Computed values

With PET-MAD-S 1.6+D3(BJ) (machine-learned potential), we obtain for double perovskite BiNaCs2Br6 an atomic volume of 36.6 A^3/atom.
Calculations on Zr2YN3 [I4/mmm, no. 139] with OFR2 yield an atomic volume of 12.6 A^3/atom.
With r2SCAN meta-GGA, we obtain for Ba4SbTe2I [I4/mmm, no. 139] an atomic volume of 44.8 A^3/atom.
With r2SCAN meta-GGA, we obtain for Ni7Mo [Fm-3m, no. 225] (under biaxial strain of -1.5% in the (001) plane) an atomic volume of 11.0 A^3/atom.
With DFT (PBEsol), we obtain for SnGaO3 [P-31m, no. 162] an atomic volume of 14.8 A^3/atom.
Calculations on RbLiPtF6 [P312] with PET-MAD-S 1.6 (machine-learned potential) yield an atomic volume of 16.4 A^3/atom.
With r2SCAN meta-GGA, we obtain for Zr3Ir2RhIn3 [P-62m] an atomic volume of 18.8 A^3/atom.
Calculations on Ag5F4I [I4/m, no. 87] with r2SCAN meta-GGA yield an atomic volume of 17.2 A^3/atom.
Calculations on Pt3PdLa4Si4 [C2, no. 5] with r2SCAN meta-GGA yield an atomic volume of 22.3 A^3/atom.
With DFT (PBEsol), we obtain for Li2SiSe3 [Cc, no. 9] an atomic volume of 22.5 A^3/atom.
With MACE-MPA-0 (machine-learned potential), we obtain for In3S4 [C2/m, no. 12] an atomic volume of 24.2 A^3/atom. When In3S4 (Fd-3m) is measured, the volume is 22.02 Å³/atom (diffraction).
Calculations on Ta2PbBaO6 [P4/mmm, no. 123] (under biaxial strain of -2% in the (001) plane) with MACE-MPA-0 (machine-learned potential) yield an atomic volume of 13.6 A^3/atom.
Calculations on C7H9NO2S [P1, no. 1] (at p = 3 GPa) with r2SCAN+D3(BJ) (remark: doubtful: the cell isn't fully relaxed) yield an atomic volume of 8.2 A^3/atom. In experiments on C7H9NO2S (P1) at ambient pressure, the volume is 10.14 Å³/atom (295 K, diffraction).
With MACE-MPA-0 (machine-learned potential), we obtain for Ag3RuCa2O6 [C2/m, no. 12] an atomic volume of 15.3 A^3/atom.
With PET-MAD-S 1.6 (machine-learned potential), we obtain for Cd2MgTe3 [C2, no. 5] an atomic volume of 30.9 A^3/atom.
Calculations on GaAlHf6N [P3m1, no. 156] with r2SCAN meta-GGA yield an atomic volume of 18.3 A^3/atom.
With EAM (force field), we obtain for Fe2Pt2PdNi [P4mm] an atomic volume of 12.9 A^3/atom.
Calculations on Hg3BeS2Te2 [R3m, no. 160] with MACE-MPA-0 (machine-learned potential) yield an atomic volume of 28.2 A^3/atom.
Calculations on In3Mg2 [R-3m, no. 166] (under biaxial strain of -1.5% in the (11-20) plane) with DFT (PBEsol) yield an atomic volume of 23.0 A^3/atom.
Calculations on LiEuTeF [P4/nmm, no. 129] with DFT (PBEsol) yield an atomic volume of 20.7 A^3/atom.
With PET-MAD-S 1.6 (machine-learned potential), we obtain for AgYPo2 [Fd-3m] an atomic volume of 31.6 A^3/atom.
With PET-OMat-S (machine-learned potential), we obtain for Rb2AgF5 [P4/mmm] (-1.5% uniaxial strain along [100]) an atomic volume of 20.9 A^3/atom.
Calculations on TaTi3C2Al2 [Pmm2] with MS0 yield an atomic volume of 14.8 A^3/atom.
With BEEF-vdW, we obtain for Sc6Mg2O [Fm-3m, no. 225] an atomic volume of 21.0 A^3/atom.
Calculations on ordered CdS0.4Se0.4Te0.2 [P-1, no. 2] with r2SCAN meta-GGA yield an atomic volume of 23.0 A^3/atom.
With r2SCAN meta-GGA, we obtain for ordered In0.1Ga0.1Al0.8As0.4P0.6 [Pm, no. 6] (under biaxial strain of -1.5% in the (001) plane) an atomic volume of 21.4 A^3/atom.
Calculations on V2LaO6 [C2/m, no. 12] (under biaxial strain of -1.5% in the (010) plane) with vdW-DF2 yield an atomic volume of 15.8 A^3/atom.
Calculations on C12H12N2Te2 [P-1] (-1.5% uniaxial strain along [001]) with r2SCAN+rVV10 yield an atomic volume of 11.2 A^3/atom. Experiment gives unstrained C12H12N2Te2 (P-1) a volume of 11.63 Å³/atom (93 K, diffraction).
Calculations on BaGa6 [Cmcm] with PET-OMAD-S (machine-learned potential) yield an atomic volume of 21.4 A^3/atom.
With HSE06 hybrid DFT, we obtain for InPd4Ni [Cmmm, no. 65] (at p = 3 GPa) an atomic volume of 15.0 A^3/atom.
With PET-OMat-S (machine-learned potential), we obtain for ordered Cs2CuP0.5Sb0.5 [Amm2, no. 38] an atomic volume of 37.6 A^3/atom.
With DFT (PBEsol), we obtain for InAgS2 [P3m1, no. 156] an atomic volume of 24.1 A^3/atom. Measurements on InAgS2 (R-3m) find a volume of 19.76 Å³/atom (diffraction).